Calculated properties

We ran WC on cesium gold telluride (CsAu3Te2) in No. 164 and found that its hole eff. mass (directional harmonic avg.) is 0.654 mₑ. We ran MS2 on ordered Mg0.5Zn0.5O in No. 123 ((001)-plane biaxial strain: +1.2%) and found that its hole eff. mass (directional harmonic avg.) is 0.740 mₑ, its energy difference ΔE with respect to the unstrained lattice is 2.347 meV atom⁻¹ and its mean biaxial stress (tension positive) is 2.914 GPa. When CaZn2P2 in P-3m1 (-2% uniaxial strain along [0001]) is calculated with LDA (VWN), the hole eff. mass (directional harmonic avg.) is 0.231 mₑ. When half-Heusler AsCoZr is calculated with PBEsol, the hole eff. mass (directional harmonic avg.) is 1.198 mₑ, the Hill shear modulus is 88.97 GPa, the Young's modulus (Voigt–Reuss–Hill average) is 226.9 GPa, the c11 is 299.9 GPa and the c12 is 102.0 GPa. We ran r²SCAN on indium gallium nitride (In2GaN3) in No. 164 (lattice parameters set to Sc2GaN3 values) (remark: doubtful) and found that its hole eff. mass (directional harmonic avg.) is 0.589 mₑ. When rock-salt CaO in Fm-3m (-1.6% uniaxial strain along [111]) is calculated with LDA, the hole eff. mass (directional harmonic avg.) is 0.822 mₑ. We ran LDA on gallium aluminum phosphide (GaAl2P3) in No. 119 (uniaxially strained by -0.8% along [001]) and found that its hole eff. mass (directional harmonic avg.) is 0.358 mₑ, its energy difference ΔE with respect to the unstrained lattice is 0.354 meV atom⁻¹ and its uniaxial tensile stress (negative in compression) is -0.696 GPa. We ran GLLB-SC on Al3P2Sb in I-4m2 (+1.6% biaxial strain in the (001) plane) and found that its hole eff. mass (directional harmonic avg.) is 0.318 mₑ. We ran PBEsol on ordered Ge0.5Si0.5C in No. 160 ((0001)-plane biaxial strain: +1.6%) and found that its hole eff. mass (directional harmonic avg.) is 0.376 mₑ, its Hill shear modulus is 143.4 GPa, its Young's modulus (Voigt–Reuss–Hill average) is 331.8 GPa, its c11 is 383.9 GPa and its c12 is 53.15 GPa. We ran PBEsol on O8P2ScY in No. 119 and found that its hole eff. mass (directional harmonic avg.) is 2.642 mₑ, its Hill shear modulus is 71.22 GPa, its Young's modulus (Voigt–Reuss–Hill average) is 185.0 GPa, its maximum zone-centre phonon frequency ω_max of the modelled cell is 1076 1/cm, its enthalpy of mixing ΔH_mix from the I41/amd end members YPO4 and ScPO4 is 18.15 meV atom⁻¹ and its Poisson's ratio (Hill) is 0.299. We ran PBEsol+D3(BJ) on hexagonal SZn ((0001)-plane biaxial strain: +1%) and found that its hole eff. mass (directional harmonic avg.) is 0.404 mₑ, its energy difference ΔE with respect to the unstrained lattice is 1.802 meV atom⁻¹ and its mean biaxial stress (tension positive) is 1.604 GPa. Measurements on unstrained SZn (P63mc) find a hole mass of 1.4 m_e (along c, top). When 2H-S2Sn ((0001)-plane biaxial strain: -2%) is calculated with PBE+D3(BJ), the hole eff. mass (directional harmonic avg.) is 0.548 mₑ, the Hill shear modulus is 23.83 GPa, the Young's modulus (Voigt–Reuss–Hill average) is 59.68 GPa, the c11 is 143.9 GPa and the c12 is 39.56 GPa.